compound & space group & case & theory & remark & result & experiment \\
\hline
Cs1 H6 Ir1 Pb1 & P3m1 & point defect Vac_Pb^0, 72 atoms per supercell & HSE06 & - & calculated largest Eg near the Fermi energy 1.666 eV; calculated E_gap (HOMO-LUMO) 0.300 eV & - \\
rock-salt ZnO & Fm-3m & - & PBE0-1/3 & - & calculated largest Eg near the Fermi energy 4.367 eV; calculated E_gap (HOMO-LUMO) 4.367 eV & ZnO (P63mc): band gap = 3.2 eV (bulk) \\
BaRh4O8 & R-3m & Se substituting for O (site 1 of 2), 1 in 16 & MS-PBEl & - & calculated largest Eg near the Fermi energy 1.198 eV; calculated E_gap (HOMO-LUMO) 0.028 eV & - \\
Al1 Ca1 Ga1 S4 & C2/c & point defect Zn_Ga, substituted fraction x = 1/6 & LDA & - & calculated largest Eg near the Fermi energy 1.411 eV; calculated E_gap (HOMO-LUMO) 0.000 eV & - \\
ordered Sn0.5Si2.5N4 & Pm & - & HSE06 & - & calculated largest Eg near the Fermi energy 4.648 eV; calculated E_gap (HOMO-LUMO) 4.648 eV & - \\
β-bismuth tantalate & - & point defect La_Ta (site 1 of 2), substituted fraction x = 1/4 & DD-RSH-CAM & doubtful & calculated largest Eg near the Fermi energy 2.914 eV & undoped BiTaO4 (P-1): band gap = 2.77 eV (powder, UV-visible diffuse reflectance) \\
ullmannite-type IrSbSe & - & - & PBEsol & - & calculated largest Eg near the Fermi energy 1.103 eV; calculated E_gap (HOMO-LUMO) 1.103 eV & - \\
As4 Ga2 Sr3 & C2/c & - & GW (G₀W₀@r²SCAN) & - & calculated largest Eg near the Fermi energy 1.259 eV; calculated E_gap (HOMO-LUMO) 1.259 eV & - \\
F6 Rb3 Rh1 & P-1 & point defect Vac_Rb^0 (6-fold site), 30 atoms per supercell & LDA & - & calculated largest Eg near the Fermi energy 2.100 eV; calculated E_gap (HOMO-LUMO) 0.000 eV & - \\
NaLa2RuO6 & P21/c & Ba substituting for La, 1 in 8 & GAM & not the ground state & calculated largest Eg near the Fermi energy 0.664 eV; calculated E_gap (HOMO-LUMO) 0.000 eV & - \\
HfZr3S6Se2 & Cm & - & HSE06+D3(BJ) & - & calculated largest Eg near the Fermi energy 1.052 eV; calculated E_gap (HOMO-LUMO) 1.052 eV & - \\
Ruddlesden-Popper strontium orthotitanate & - & point defect Sn_Ti, substituted fraction x = 1/5 & GW (G₀W₀@r²SCAN) & - & calculated largest Eg near the Fermi energy 4.479 eV; calculated E_gap (HOMO-LUMO) 4.479 eV & Sr2TiO4 (I4/mmm): optical gap = 3.46 eV (from a Tauc plot for an indirect gap, at an unstated temperature, by diffuse reflectance, on a powder) \\
ordered In0.25Ga0.5Al0.25P & Pmm2 & point defect Ga_Al^0, 32 atoms per supercell & r2SCAN & - & calculated largest Eg near the Fermi energy 1.825 eV; calculated E_gap (HOMO-LUMO) 1.825 eV & - \\
TiGeO4 & Cm & neutral O vacancy (site 5 of 8), 36-atom cell & HSE06 & - & calculated largest Eg near the Fermi energy 2.876 eV; calculated E_gap (HOMO-LUMO) 2.876 eV & - \\
Lu1 O8 Sc1 Ta2 & P2 & - & LDA & - & calculated largest Eg near the Fermi energy 4.022 eV; calculated E_gap (HOMO-LUMO) 4.022 eV & - \\
Bi2 In1 O6 Sc1 & R3 & - & AM05 & - & calculated largest Eg near the Fermi energy 2.997 eV; calculated E_gap (HOMO-LUMO) 2.997 eV & - \\
ordered In0.25Ga0.75Se & P6_3mc & - & HSEsol & - & calculated largest Eg near the Fermi energy 1.446 eV; calculated E_gap (HOMO-LUMO) 1.446 eV & - \\
MoO3 (molybdenum trioxide) & Pnna & point defect Vac_Mo^0, 32 atoms per supercell & DD-r²SCANH & doubtful & calculated largest Eg near the Fermi energy 1.897 eV & undoped MoO3 (Pnma): optical gap = 3.05 eV \\
MgCd4Se2Te3 & Cm & neutral Se-on-Te antisite (next to 3 Cd and 1 Mg), 30-atom cell & DD-r²SCANH & - & calculated largest Eg near the Fermi energy 1.842 eV; calculated E_gap (HOMO-LUMO) 1.842 eV & - \\
Mn1 O3 Zn2 & Cc & point defect H_i^0, 36 atoms per supercell & HSE06 & - & calculated largest Eg near the Fermi energy 1.454 eV; calculated E_gap (HOMO-LUMO) 0.000 eV & - \\
TeO3 & R-3c & Ta substituting for Te, 6.25% Ta & HSE06 & - & calculated largest Eg near the Fermi energy 2.867 eV; calculated E_gap (HOMO-LUMO) 0.000 eV & undoped TeO3 (VF3-type rhombohedral (phase I, beta-TeO3), R-3c): band gap = 3.25 eV (powder) \\
Na2MnSnSe4 & I-4 & Al substituting for Mn, 1 in 4 & r2SCAN & doubtful: the moment doesn't fit the electron count, so bands are partly filled on this k-mesh & calculated largest Eg near the Fermi energy 1.199 eV; calculated E_gap (HOMO-LUMO) 0.000 eV & - \\
La1 S4 Tl2 Y1 & P2/m & point defect Se_S (next to 2 La, 3 Tl and 1 Y), substituted fraction x = 1/16 & TASK & - & calculated largest Eg near the Fermi energy 2.849 eV; calculated E_gap (HOMO-LUMO) 2.849 eV & - \\
Cu1 S8 Sc5 & F-43m & point defect Vac_S^0 (next to 4 Sc), 28 atoms per supercell & r²SCAN0 & doubtful & calculated largest Eg near the Fermi energy 1.625 eV & - \\
ordered AgInS1.5Se0.5 & C2 & point defect Te_S (site 1 of 2), substituted fraction x = 1/12 & r2SCAN & - & calculated largest Eg near the Fermi energy 0.686 eV; calculated E_gap (HOMO-LUMO) 0.686 eV & - \\
rock-salt calcium oxide & Fm-3m & point defect Sn_Ca, substituted fraction x = 1/16 & HSE06 & - & calculated largest Eg near the Fermi energy 3.087 eV; calculated E_gap (HOMO-LUMO) 3.087 eV & undoped CaO (rocksalt, Fm-3m): band gap = 6.9 eV \\
Ga1 In2 P1 Sb2 & P3m1 & - & MN15 & - & calculated largest Eg near the Fermi energy 0.442 eV; calculated E_gap (HOMO-LUMO) 0.442 eV & - \\
Fe1 Sb4 & C2 & - & HSE06 & - & calculated largest Eg near the Fermi energy 0.965 eV; calculated E_gap (HOMO-LUMO) 0.965 eV & - \\
ordered MoS0.5Se1.5 & Pmm2 & point defect Vac_Se^0 (site 3 of 3), 48 atoms per supercell & M05-2X & - & calculated largest Eg near the Fermi energy 3.203 eV; calculated E_gap (HOMO-LUMO) 3.203 eV & - \\
scheelite-type yttrium orthovanadate & I4_1/a & point defect Zn_V, substituted fraction x = 1/4 & HSE06 & - & calculated largest Eg near the Fermi energy 1.749 eV; calculated E_gap (HOMO-LUMO) 0.264 eV; total spin moment ms of the cell 3 Bohr magnetons; largest atomic spin magnetic moment 0.786 Bohr magnetons & undoped YVO4 (I41/amd): band gap = 3.7 eV (phosphor host, Eu activated) \\
SnS2 (tin disulfide) & Fd-3m & - & HSE06 & - & calculated largest Eg near the Fermi energy 2.170 eV; calculated E_gap (HOMO-LUMO) 2.170 eV & SnS2 (CdI2 type, berndtite, P-3m1): band gap = 2.2 eV \\
O4 Pb1 W1 & P2_13 & - & HSE06 & - & calculated largest Eg near the Fermi energy 5.702 eV; calculated E_gap (HOMO-LUMO) 5.702 eV & O4 Pb1 W1 (I41/a): optical gap = 4.3 eV (exciton peak from polarized reflectivity) \\